1. cubic ordered InP$_{0.75}$Sb$_{0.25}$ [P$\bar{4}$3m, no. 215]: DFT-PBEsol Hill-averaged shear modulus G$_{H}$ 27.54 GPa, isotropic Young's modulus in the Voigt–Reuss–Hill (VRH) scheme 71.42 GPa, C11 83.10 GPa, C12 46.22 GPa, C44 36.05 GPa, ν$_{VRH}$ 0.297
2. rhombohedral Al4C3 [R-3m]: PET-OMAD-S (machine-learned potential) Hill-averaged shear modulus G$_{H}$ 105.6 GPa, isotropic Young's modulus in the Voigt–Reuss–Hill (VRH) scheme 260.1 GPa, C11 310.3 GPa, C12 132.0 GPa, C13 53.65 GPa, C33 355.9 GPa
3. tetragonal B$_{2}$SbP [P$\bar{4}$m2, no. 115]: PET-OMAD-S (machine-learned potential) Hill-averaged shear modulus G$_{H}$ 91.17 GPa, isotropic Young's modulus in the Voigt–Reuss–Hill (VRH) scheme 221.8 GPa, max. Γ phonon freq. (computed cell) 727.0 1/cm, mixing enthalpy with respect to F$\bar{4}$3m BP and F$\bar{4}$3m BSb 117.3 meV per atom, ν$_{VRH}$ 0.216, aggregate compressional wave velocity V$_{P}$ 7.073 km s⁻¹
4. rhombohedral AlBP$_{2}$ [R3m, no. 160], -1% (11$\bar{2}$0) biaxial strain: DFT-PBEsol Hill-averaged shear modulus G$_{H}$ 72.61 GPa, isotropic Young's modulus in the Voigt–Reuss–Hill (VRH) scheme 179.9 GPa, ΔE vs. the undeformed cell 2.854 meV per atom, mean in-plane stress σ$_{∥}$ (positive = tensile) -2.744 GPa, ν$_{VRH}$ 0.239
5. NaCl-type lithium bromide, under 5 GPa: PET-OMAD-S (machine-learned potential) Hill-averaged shear modulus G$_{H}$ 26.94 GPa, isotropic Young's modulus in the Voigt–Reuss–Hill (VRH) scheme 69.04 GPa, C11 97.56 GPa, C12 30.13 GPa, C44 23.18 GPa, ν$_{VRH}$ 0.281; vs lab value: LiBr (Fm-3m) at ambient pressure: C11 = 39.4 GPa (300 K), C12 = 18.8 GPa (single crystal, 298 K), Poisson's ratio = 0.256 (298 K, isotropic value quoted from compiled elastic data); LiBr (NaCl structure, Fm-3m) at ambient pressure: Young's modulus = 37.67 GPa (polycrystal, 298 K, Voigt-Reuss-Hill average of single-crystal constants, from single-crystal elastic constants), C44 = 19.3 GPa (single crystal, 298 K, adiabatic, ultrasonic); LiBr (rock salt, Fm-3m) at ambient pressure: shear modulus = 14.7 GPa (300 K, Hill average of single-crystal elastic constants, ultrasonic pulse)
6. cubic ordered Al$_{0.75}$Ga$_{0.25}$As [P$\bar{4}$3m, no. 215]: PET-OMAD-S (machine-learned potential) Hill-averaged shear modulus G$_{H}$ 36.78 GPa, isotropic Young's modulus in the Voigt–Reuss–Hill (VRH) scheme 93.11 GPa, max. Γ phonon freq. (computed cell) 362.5 1/cm, mixing enthalpy with respect to F$\bar{4}$3m GaAs and F$\bar{4}$3m AlAs 3.034 meV per atom, ν$_{VRH}$ 0.266, empirical Vickers hardness estimate 5.554 GPa
7. InGa2AlAs4 [I-42m]: PET-OMAD-S (machine-learned potential) Hill-averaged shear modulus G$_{H}$ 31.90 GPa, isotropic Young's modulus in the Voigt–Reuss–Hill (VRH) scheme 81.51 GPa, C11 88.26 GPa, C12 47.00 GPa, C13 47.41 GPa, C33 89.85 GPa
8. orthorhombic HfTiN [Pmn2$_{1}$, no. 31]: PET-OMat-S (machine-learned potential) Hill-averaged shear modulus G$_{H}$ 106.6 GPa, isotropic Young's modulus in the Voigt–Reuss–Hill (VRH) scheme 269.0 GPa, ν$_{VRH}$ 0.262, aggregate compressional wave velocity V$_{P}$ 5.898 km s⁻¹, transverse acoustic velocity v$_{T}$ in polycrystalline form 3.351 km s⁻¹, Θ$_{D}$ (elastic) 460.0 K